Sc2Ti3Ge4 (P21/c) by r²SCAN -> magnetic moment per atom 0.18 μB/atom
CuTi6N4 (Cmcm), neutral N vacancy, N-rich by r²SCAN -> defect formation enthalpy ΔH_f 3.80 eV
K4Zr5O12 (P-3m1) by r²SCAN -> atomic volume 14.7 Å^3/atom [expt.: volume = 14.58 Å³/atom (diffraction)]
GeSb4Se7 (P-3m1) by HSE06 -> calculated E_g 0.38 eV
B2 RhZn, C interstitial by r²SCAN -> C binding energy (one added atom) -1.46 eV, volume change on inserting one C atom 9.8 Å3, M_tot(host cell + one C atom) − M_tot(host cell) 0.00 μB
Cu2HgGeTeS3 (Cm) by r²SCAN -> bulk modulus 67 GPa
Ba8Pt5 (R-3m), neutral vacancy on the Ba sublattice, Ba-rich chemical potentials by r²SCAN -> defect formation enthalpy ΔH_f 2.19 eV
PbNi2V2O8 (I4_1cd), neutral vacancy on the O sublattice by r2SCAN+U -> vacancy-induced Δμ_tot 0.00 μB